Ta2NbTe2Se4 (P3m1, #156) was studied in HSE06, where its theoretical band gap equals 0.00 eV.
RbTl2InCl4 (P2/m, #10) was studied in r2SCAN+rVV10, where its theoretical band gap equals 2.27 eV.
CdZnO2 (P3m1, #156) was studied in HSE06, where its theoretical band gap equals 1.26 eV.
When UNiGa5 (P4/mmm) is measured, the band gap is 0 eV (a metal, no gap). UNiGa5 (P4/mmm, #123) was studied in r²SCAN, where its theoretical band gap equals 0.00 eV.
CoIrGe4 (P4/mmm, #123) was studied in r²SCAN, where its theoretical band gap equals 0.00 eV.
CaTaNbIr2 (I-4m2, #119) was studied in r²SCAN, where its theoretical band gap equals 0.00 eV.
V3SIBr6 (Cm, #8) was studied in HSE06, where its theoretical band gap equals 2.07 eV.
Within HSE06, Mg7SCl12 (R-3, #148) is found to have a theoretical band gap of 6.14 eV.
Within HSE06, CaTi8S16 (P-3m1) is found to have a theoretical band gap of 0.00 eV.
CuPdO2 (Pmmm, #47) was studied in HSE06, where its theoretical band gap equals 0.85 eV.
Within r²SCAN, YPd7Bi2 (I4/mmm, #139) is found to have a theoretical band gap of 0.00 eV.
Co2Zn2Ge (P-3m1, #164) was studied in r²SCAN, where its theoretical band gap equals 0.00 eV.
Within HSE06, Ni2Ta11Se8 (Pnnm, #58) is found to have a theoretical band gap of 0.00 eV.
GaGeS (R-3m, #166) was studied in HSE06, where its theoretical band gap equals 0.78 eV.
CaBiO3 (P21/c, #14) was studied in r²SCAN, where its theoretical band gap equals 1.03 eV.
KBa2USe5 (Immm, #71) was studied in r2SCAN+rVV10, where its theoretical band gap equals 0.94 eV.
Within HSE06, La2GeNbN5 (Cmc21, #36) is found to have a theoretical band gap of 1.43 eV.
La3AuIn3 (C2/m, #12) was studied in r²SCAN, where its theoretical band gap equals 0.00 eV.
La2(CN2)NI (Cmmm, #65) was studied in HSE06, where its theoretical band gap equals 2.50 eV.
Within HSE06, AuNpO2(TeO3)2 (C2/m, #12) is found to have a theoretical band gap of 1.53 eV.
Within r²SCAN, ScMo13P9 (P-6m2, #187) is found to have a theoretical band gap of 0.00 eV.
Within HSE06, Na2LiGaP2 (Ibam, #72) is found to have a theoretical band gap of 1.71 eV.
Within HSE06, Li2Si2O5 (Pbcn, #60) is found to have a theoretical band gap of 7.27 eV.
C10H11N3O2S (Cc, #9) was studied in HSE06, where its theoretical band gap equals 4.22 eV.